Simulation summary

Compound & Space group & Case & lab value & Theory & Theoretical smallest direct gap [eV] \\
\hline
CaCd2As2 & P-3m1 & - & - & GW (G₀W₀@PBE) & 0.813 \\
α-quartz SiO2 & P3121 & +2.4% biaxial strain in the (0001) plane, other dimensions held & unstrained SiO2 (P42/mnm): optical gap = 8.75 eV (single crystal, 290 K, optical absorption threshold) & r²SCAN & 6.620 \\